Simulation summary

Within HSE06 hybrid DFT, the (110) surface of MgZrPd2 (space group P4/mmm) (4.5 Å film) is found to have a calculated electronic band gap of 0.0 eV.
Within r2SCAN meta-GGA, BaCaSr4 (space group Amm2) is found to have a compression modulus of 12 GPa.
Within DFT (PBEsol), the (110) AlCsSe2 surface (space group Ama2) (13.8 Å thin film) is found to have a calculated electronic band gap of 2.4 eV.
Within r2SCAN meta-GGA, a neutral C interstitial in Sc3HfAl8 (space group P3m1) (36-atom cell, from the pure elements) is found to have a ΔEf of 1.5 eV.
Within DFT-LDA, In substituting for Ge (next to 4 Cu and 4 V) in ZrVCu2Ge4 (space group P4mm) (1 in 16) is found to have an electronic density of states near the Fermi level (within about 0.4 eV) of 0.379 states/eV per atom.
The (001) surface of Ti4O5 (space group I4/m) (8.3 Å film) was studied in r2SCAN meta-GGA, where its surface formation energy equals 1.1 J/m2.
P substituting for S (site 1 of 7) in Mg2Zn6S7Se (space group Pm) (1 in 14) was studied in DSH (remark: doubtful), where its calculated maximum gap around the Fermi energy equals 1.748 eV, its total magnetization of the cell equals 1 Bohr magnetons and its maximum atom-resolved spin moment equals 0.399 Bohr magnetons.
Within DFT (PBEsol), a substitutional Cl impurity at the S site (Cl(S)) in Ag3FrS2 (space group P-3m1) (on 1 of 12 sublattice sites) is found to have a total magnetization of the cell of 1 Bohr magnetons and a maximum atom-resolved spin moment of 0.167 Bohr magnetons.
Within rev-vdW-DF2, a neutral vacancy on the Se sublattice (V(Se)) (site 2 of 4) in PtS2Se4Sn2 (space group P3m1) (cell size N_atoms = 36) is found to have a calculated gap between the highest occupied and lowest unoccupied levels of 0.000 eV.
N3O2Zr8 (space group C2/m) was studied in r2SCAN meta-GGA, where its average volume per atom equals 15 A^3/atom.
Within DFT (PBEsol), a (001) thin film of Pt2Ta (approximately 8 Å in thickness, {11-20}-oriented in the parent hexagonal frame, niobium in place of the outermost tantalum) is found to have a calculated electronic band gap of 0.0 eV.
A (10-10) thin film of Ag2CrO2 (roughly 10 Å in thickness, outermost Ag sites occupied by Na) was studied in DFT (PBEsol), where its net spin moment equals 0.5 Bohr magnetons per atom.
A neutral Nb interstitial (Nb(i)) in C2InNb4Ni (space group P-6m2) (cell size N_atoms = 32) was studied in r2SCAN+rVV10, where its electronic density of states near the Fermi level (within about 0.4 eV) equals 0.502 states/eV per atom.
Within DFT (PBEsol), the (100) surface of NbNiAl2 (space group I-4m2) (3.8 Å film) is found to have a surface formation energy of 1.9 J/m2.
Within EAM (force field), AgTiZr (space group I4mm) is found to have an elastic stiffness c44 of 54.70 GPa, a Poisson's ratio (Hill) of 0.374, a polycrystalline longitudinal elastic wave velocity vl of 4.479 km s⁻¹, a transverse sound velocity vt of the polycrystalline aggregate of 2.009 km s⁻¹ and a Debye temperature from elastic wave velocities of 250.3 K.
Within r2SCAN+rVV10, the (101) BaCaPb surface (space group P4/nmm) (8.9 Å thin film) is found to have an electron affinity (EA) of 3.7 eV.
As4Bi4S3Se8Te (space group Pm) was studied in MACE-MPA-0+D3(BJ) (machine-learned potential), where its VRH shear modulus G equals 12.81 GPa, its Hill Young's modulus EH equals 31.91 GPa, its highest phonon frequency at q = 0 for the cell used in the calculation equals 275.2 cm-1, its ΔE_mix vs. R-3m BiAsSe2Te and R-3m BiAsSe2S equals 6.321 meV/atom and its Poisson's ratio (Hill) equals 0.246.
Within DFT (PBEsol), the (0001) CrInO3 surface (space group R-3) (9.4 Å thin film) is found to have a surface formation energy of 1.1 J/m2.
A sheet of NbMo4SSe9 (space group Cm) (1 layer) was studied in r2SCAN+D3(BJ), where its electronic density of states near the Fermi level (within about 0.2 eV) equals 0.422 states/eV per atom.
Within r2SCAN+rVV10+SOC, a neutral vacancy on the Zr sublattice (V(Zr)) in C5Ta2WZr2 (space group C2/m) (cell size N_atoms = 30) is found to have an electronic density of states near the Fermi level (within about 0.4 eV) of 0.253 states/eV per atom.
A substitutional Zn impurity at the In site (Zn(In)) (next to 4 As) in As3In6PSb2 (space group P-4m2) (on 1 of 12 sublattice sites) was studied in r2SCAN+rVV10, where its calculated gap between the highest occupied and lowest unoccupied levels equals 0.000 eV.
the (001) In3Pt2Y2 surface (space group C2/m) (13.6 Å thin film) was studied in HISS, where its calculated electronic band gap equals 0.0 eV.
A (001) thin film of AgRbS3 (with a thickness of about 10 Å, orientation given in the ordered crystal's own axes) was studied in DFT (PBEsol), where its calculated lowest direct bandgap equals 1.378 eV.
rutile CrO2 was studied in DFT (PBEsol), where its average volume per atom equals 9 A^3/atom. Experimentally, it has a volume of 9.50 Å³/atom (diffraction).